[optB86b-vdW] Lu1 Mg2 Y3 in P4/mmm, no. 123: theoretical band gap = 0.00 eV
[hybrid DFT (HSE06)] Bi1 Os1 Sb1 in Pmn2_1, no. 31: theoretical band gap = 0.64 eV
[hybrid DFT (HSE06)] Cs2SnCl4Br2 in I4/mmm: theoretical band gap = 3.49 eV
[M06-SX] Cd4 O1 Se3 in P-43m, no. 215: theoretical band gap = 0.82 eV
[revPBE0] stannite Cu2CdSnS4 in I-42m, at 3 GPa: theoretical band gap = 1.99 eV; vs observed: Cu2CdSnS4 (I-42m) at ambient pressure: band gap 1.38 eV
[r2SCANh] C1 F1 La1 O3 in P-62m, no. 189 (remark: doubtful: the step to a band edge, which was taken from another method's bands, may not hold here): theoretical band gap = 6.38 eV
[HISS] Ag1 B1 C4 N4 in P-43m, no. 215: theoretical band gap = 6.72 eV
[DFT (r2SCAN)] CsKPdGe2 in P-6m2, +1% biaxial strain in the (10-10) plane: theoretical band gap = 0.54 eV
[hybrid DFT (HSE06)] F4 Rb2 Ta1 in Fmmm, no. 69: theoretical band gap = 0.00 eV
[hybrid DFT (HSE06)] As1 In4 P2 Sb1 in P3m1, no. 156, -3% biaxial strain in the (0001) plane: theoretical band gap = 0.00 eV
[rSCAN] Ge3Si in Pmma, -1.5% biaxial strain in the (010) plane: theoretical band gap = 0.39 eV
[HLE17] B1 PbSe, at 6 GPa: theoretical band gap = 0.87 eV; vs observed: PbSe (Fm-3m) at ambient pressure: band gap 0.27 eV (approximate)
[PBEsol0] LiInS2 in R-3m: theoretical band gap = 3.28 eV; vs observed: LiInS2 (Pna21): band gap 3.54 eV (single crystal)
[mTASK] Pb2 S1 Se3 in R-3m, no. 166: theoretical band gap = 0.15 eV
[hybrid DFT (HSE06)] Heusler ScPd2Sn in Fm-3m, no. 225, +3% uniaxial strain along [001], other dimensions held: theoretical band gap = 0.00 eV; vs observed: unstrained ScPd2Sn (BiF3 type, Fm-3m): band gap 0 eV (a metal, no gap)
[HLE17] As1 Cd1 Ga1 S1 in R3m, no. 160: theoretical band gap = 0.92 eV
[DFT (r2SCAN)] Zn7STe6 in R-3m: theoretical band gap = 0.00 eV
[DFT-PBEsol] Ba3 S2 Se4 Sr3 in C2, no. 5: theoretical band gap = 1.91 eV
[r2SCAN0] Si in P2_1/m, no. 11, at 8 GPa: theoretical band gap = 1.49 eV; vs observed: Si (crystalline, Fd-3m) at ambient pressure: band gap 1.1 eV
[hybrid DFT (HSE06)] Lu1 Mg1 N1 O1 in Pmma, no. 51: theoretical band gap = 2.46 eV
[TM] Mn1 Pb2 Sc3 in P-3m1, no. 164: theoretical band gap = 0.00 eV
[DFT (r2SCAN)] Mo2 Si1 in P4/nmm, no. 129: theoretical band gap = 0.00 eV
[vdW-DF3-opt1] H2 S3 Se1 Y2 in Pm, no. 6, +0.75% uniaxial strain along [010]: theoretical band gap = 1.85 eV
[DFT-PBEsol] double perovskite Sr2AlTaO6 in Fm-3m, no. 225, +3% biaxial strain in the (110) plane: theoretical band gap = 3.36 eV